First-principles data

Pd2Si [P31m], neutral Si-site vacancy (site 1 of 2), supercell of 27 atoms, under palladium-rich conditions; PBE; ΔE_f 0.29 eV
SnS [Pnma], (010) face, 6.0 Å thick film; PBEsol; E_vac − E_CBM 4.28 eV [experimental value: SnS (Pnma): electron affinity = 3.65 eV (single crystal, 300 K, XPS and IPES)]
TiNbO4 [P-421m], (100) surface, 4.7 Å film; LDA; surface formation energy 1.27 J/m2
Sb4P3Cl3 [Pm]; PBE+D3(BJ); DOS near E_F (about ±0.4 eV) 0.157 states/eV per atom
Sn3SiO8 [C2/m]; MACE-MPA-0+D3(BJ) (machine-learned potential); heat of formation -2.11 eV atom⁻¹
BiTe [P-3m1], Se substituting for Te (site 3 of 3), 16.7% Se; PBE+D3(BJ); cell parameter a 4.388 angstrom; lattice parameter c 23.65 angstrom; average distance from the dopant site to its 6 nearest neighbors 3.093 angstrom; per-atom volume change ΔV/V_0 -2.422 %
Al6P4AsSb [Cm], substitutional Se on the P site (site 2 of 4), 1-in-12 replacement; PBE (remark: doubtful: it includes the strain energy of another functional's geometry); energy of substitution 0.79 eV
ZrNCl, Se substituting for Cl in a sheet, 1 in 8; PBEsol; cell parameter a 3.519 angstrom; cell parameter along the b axis 4.108 angstrom; thickness between the outermost atoms 5.821 angstrom; average distance from the dopant site to its 2 nearest neighbors 2.747 angstrom; relative variation of the area per atom 0.163 %
WC-type NbN [P-6m2], (11-20) face, 7.3 Å thick film; PBE; electron work function 3.62 eV [experimental value: NbN (phase not stated): work function = 3.92 eV]
InN [F-43m], (110) face, 7.1 Å thick film; PBEsol; avg. NN distance r_NN 2.101 angstrom; film thickness measured between the outermost atomic centers 5.394 angstrom; closest atom–atom distance 2.060 angstrom
Sn5ZnO6 [Pmm2], sheet, 1 layer; vdW-DF (remark: doubtful: it includes the strain energy of another functional's geometry); heat of formation -1.22 eV atom⁻¹
tausonite (SrTiO3), neutral Sr-site vacancy, calculated in a cell of 35 atoms; PBEsol; net spin magnetization integrated over the cell 1.982 μ_B; max. atomic spin moment m_s 0.110 μ_B
InGaAlAs3 [P3m1], neutral As-site vacancy (next to 3 Al and 1 In), supercell size: 24 atoms, reference: pure elements; MACE-MPA-0 (machine-learned potential); ΔE_f 2.75 eV
Ta2TiVC4 [C2/m], (010) face, 7.7 Å thick film; PET-OMAD-S (machine-learned potential); surface formation energy 3.59 J/m2
α-quartz SiO2 [P3121], (0001) surface, 10.9 Å film; LDA; computed bandgap 3.71 eV [experimental value: bulk SiO2 (quartz, P3121): band gap = 9.0 eV (approximate)]
Cu2SnS3 [Cc], (010) face, 17.2 Å thick film; PBE (remark: doubtful: it includes the strain energy of another functional's geometry); surface formation energy 0.47 J/m2
HfTi3O8 [P2/m], Cl substituting for O (site 3 of 4), 12.5% Cl; PBEsol; computed widest band gap in the vicinity of the Fermi level 1.985 eV; computed E_LUMO − E_HOMO 0.000 eV
In2Ga2AsP3 [R3m], neutral In-site vacancy (next to 1 As and 3 P), calculated in a cell of 32 atoms; PBE; average displacement of first-nearest-neighbor atoms away from the defect site -0.282 angstrom; maximum atomic displacement in the host lattice 0.383 angstrom
MgHgS2 [R3m], neutral Hg-site vacancy, calculated in a cell of 28 atoms; PBE; average displacement of first-nearest-neighbor atoms away from the defect site -0.106 angstrom; maximum atomic displacement in the host lattice 0.204 angstrom
ZrTiSi2 [P2_1/m]; LDA; softest optical mode frequency at q = 0 (negative if unstable) 161.5 cm⁻¹
CoFe, (001) film, about 8 Å thick ({110} on the underlying cubic axes), with Mn for the outermost Fe; r2SCAN; net spin moment 2.73 μB/atom
wurtzite GaP, (11-20) face, 7.7 Å thick film; PBE+D3(BJ); E_vac − E_VBM 5.53 eV [experimental value: GaP (F-43m): ionisation energy = 6.01 eV]
Cr [Im-3m], neutral Cr vacancy, 32-atom cell, from the pure elements; PET-OMat-S (machine-learned potential); ΔE_f 2.91 eV [experimental value: Cr (Im-3m): vacancy formation energy = 2 eV (give or take 0.2, from 296 to 2,049 K, by positron annihilation)]
MgScAlO4 [R3m]; rigid-ion Morse (force field); volume per atom 10.8 Å³/atom
KMgScN2 [P-4m2], substitutional Sb on the Mg site, 1-in-8 replacement; HSE06 (remark: doubtful: the moment doesn't fit the electron count, so bands are partly filled on this k-mesh); computed widest band gap in the vicinity of the Fermi level 1.769 eV; computed E_LUMO − E_HOMO 0.000 eV; net spin magnetization integrated over the cell 0.750 μ_B; max. atomic spin moment m_s 0.013 μ_B
Si9Ge3N16 [P1], neutral N-site vacancy (site 8 of 16), calculated in a cell of 28 atoms; LDA; net spin magnetization integrated over the cell 0.999 μ_B; max. atomic spin moment m_s 0.147 μ_B
Ti2C [Fd-3m], (001) face, 6.5 Å thick film; PBE; avg. NN distance r_NN 2.080 angstrom; film thickness measured between the outermost atomic centers 4.424 angstrom; closest atom–atom distance 2.060 angstrom
Ti2VC3 [Immm], (001) face, 13.5 Å thick film; PBEsol; avg. NN distance r_NN 2.066 angstrom; film thickness measured between the outermost atomic centers 11.83 angstrom; closest atom–atom distance 2.000 angstrom
BaSrZrO4 [Cmcm]; r2SCAN (remark: doubtful: the cell and its end members may not have kept one structure); ΔE_mix vs. I4/mmm Sr2ZrO4 and I4/mmm Ba2ZrO4 11.07 meV/atom
MgLu [P-6m2]; PBEsol; heat of formation 0.09 eV atom⁻¹
TaNbC2 [Pmma], substitutional W on the Nb site, 1-in-8 replacement; PBE; DOS near E_F (about ±0.4 eV) 0.405 states/eV per atom
zinc-blende CuCl [F-43m], (110) surface, 7.7 Å film; PBE; E_vac − E_VBM 5.28 eV